Simulation summary

According to PBEsol, Li2ZnSiTe4 [No. 82] has a mean electron effective mass of 0.69 electron masses.
According to CHGNet 0.3.0 (machine-learned potential), HfGaIr2 [Fm-3m] (remark: doubtful: the cell is unstable against strain in DFT) has an elastic constant C11 of 187.6 GPa, an elastic constant C12 of 214.4 GPa and an elastic constant C44 of -473.1 GPa.
According to HSE06, NaTiPO5 [No. 15] has a density of 3.356 g/cm³, a mean distance to the nearest neighbour of 1.698 Å, a lattice constant a of 6.654 Å, a lattice constant b of 8.498 Å, a lattice constant c of 7.025 Å and a β of the conventional cell of 115.0 °.
At the optB88-vdW level, vanadium digermanide [No. 180] shows a density of states within about 0.2 eV of the Fermi level of 0.628 states/eV per atom.
At the r2SCAN level, C40 vanadium disilicide [No. 180] (+1% axial strain in the [0001] direction) shows a volume of 12.6 Å³ per atom. In the lab, unstrained VSi2 (P6422) shows a volume of 12.82 Å³/atom (diffraction).
At the r2SCAN level, InHfZr2N4 [P2/m] shows a formation energy of -1.28 eV per atom.
At the r²SCAN+D3(BJ) level, Pt3ZrTeSe7 [No. 156] (-1.5% axial strain in the [11-20] direction) shows a density of states within about 0.4 eV of the Fermi level of 0.195 states/eV per atom, an energy relative to the unstrained cell of 1.844 meV/atom and a uniaxial stress, positive in tension of -1.770 GPa.
According to AM05, MoPt2 [No. 71] (pressurized to 8 GPa) has a density of states within about 0.2 eV of the Fermi level of 0.588 states/eV per atom and a mean Fermi velocity of 5.525 10⁵ m/s.
According to r2SCAN, Fe3Cd2B2 [No. 65] has a density of states within about 0.2 eV of the Fermi level of 0.525 states/eV per atom, a spin polarisation near the Fermi level of -35.73 % and a largest spin moment on one atom of 2.986 μB.
According to AM05, V4Mo3Ru2 [No. 164] has a density of states within about 0.2 eV of the Fermi level of 0.702 states/eV per atom.
According to BEEF-vdW, Sc4FeIr [No. 123] has a formation energy of -0.39 eV per atom.
At the PET-OMat-S (machine-learned potential) level, CoPdZnO4 [No. 74] shows a volume of 10.8 Å³ per atom.
At the MACE-MPA-0 (machine-learned potential) level, FePtPdCu [I-4m2] shows a lowest optical phonon at the zone centre (negative if imaginary) of 117.0 cm⁻¹.
At the vdW-DF-cx level, CoSn [Pm-3m] shows a net magnetic moment of 0.29 μB per atom.
According to HSE06, TiGa7 [Fm-3m] (-0.5% biaxial strain in the (001) plane) has a density of states within about 0.2 eV of the Fermi level of 0.481 states/eV per atom, an energy relative to the unstrained cell of 0.225 meV/atom and a mean in-plane stress, positive in tension of -0.419 GPa.
At the PET-MAD-S 1.6 (machine-learned potential) level, CsHgInF6 [No. 149] shows a volume of 21.5 Å³ per atom.
At the optB88-vdW level, platinum disulphide [No. 14] shows a volume of 19.6 Å³ per atom. When PtS2 (P-3m1) is measured, the volume is 18.26 Å³/atom (diffraction).
According to DD-r²SCANH, Sr3Nb2O8 [No. 166] has a theoretical smallest direct gap of 7.188 eV.
At the SevenNet-0 (machine-learned potential) level, Ag2SiSe3 [Cmc21] shows a formation energy of -0.28 eV per atom.
At the PET-MAD-S 1.6 (machine-learned potential) level, InSbS2 [P2/m] shows a shear modulus (Hill average) of 13.35 GPa, a Young's modulus (Hill average) of 35.79 GPa, a Poisson's ratio (Hill average) of 0.341, a longitudinal speed of sound in a polycrystal of 3.380 km/s, a transverse speed of sound in a polycrystal of 1.662 km/s and an elastic Debye temperature of 188.0 K.
According to PBEsol, MnPtZn2 [No. 123] (pressurized to 2.5 GPa) has a volume of 13.5 Å³ per atom.
At the r²SCAN+D3(BJ) level, C7H7NO3Te [No. 2] (remark: doubtful) shows a hole mass (harmonic mean over directions) of 1.917 m_e.
According to HSE06, AlGaO3 [C2/c] has a mean distance from the Al site to its 6 nearest neighbours of 1.918 Å.
At the EAM (force field) level, TiCoPtAl [No. 51] (remark: without LO-TO splitting) shows a highest zone-center phonon frequency of 333 cm⁻¹.